Simulation summary

| Formula | Symmetry | Case | observed | Theory | Remark | Total magnetic moment per atom [μB per atom] |
|---|---|---|---|---|---|---|
| MnCo3Pd | Imm2 | (010)-plane biaxial strain: -3.6% | - | GGA-PBEsol | doubtful | 0.54 |
| FeIr3 | P63/mmc | on the lattice of WIr3 | - | PBEsol+SOC | - | 0.71 |
| Eu2CN2Cl2 | C2/m | - | - | r²SCAN | - | 2.00 |
| CaCoNiGe2 | P42/mmc | - | - | DFT-LDA | - | 0.04 |
| PuOs2 | P63/mmc | under +2.25% shear between [1-100] and [11-20] | - | GGA-PBEsol | - | 1.46 |
| tetragonal SRO | I4/mcm | at 1.5 GPa | SrRuO3 (orthorhombic distorted perovskite (GdFeO3 type), Pnma) at ambient pressure: saturation moment per atom 0.28 μB (high-field magnetization) | r2SCAN+rVV10 | - | 0.40 |
| CoNiFe6 | Cmmm | +4.5% shear strain between [010] and [100] | - | GGA-PBEsol | - | 2.05 |
| TlInMnSnI6 | R3 | - | - | WC | - | 0.50 |
| Ti3Cr2C2N3 | I4mm | at 4 GPa | - | r²SCAN | - | 0.51 |
| VPtS2Se2 | Pm | fixed TaPtS2Se2 cell | - | OFR2 | - | 0.17 |
| FeAg2ZnO4 | P2/m | spins parallel | - | BEEF-vdW | - | 0.25 |
| MgMn2HfO6 | R3 | - | - | GGA-PBEsol | - | 0.80 |
| Cs2RbCuF6 | Fm-3m | - | - | HSE | - | 0.20 |
| PuPt2 | Fd-3m | - | - | rMS-RPBEl | - | 1.71 |
| Cr3As2O8 | P-1 | - | - | HSE | not the ground state | 0.92 |
| europium diselenide | I4/mmm | - | EuSe2 (tetragonal, I4/mcm): saturation moment per atom 2.333 μB (single crystal, in a saturating field, 2 K, isothermal magnetisation) | GGA-PBEsol | - | 2.12 |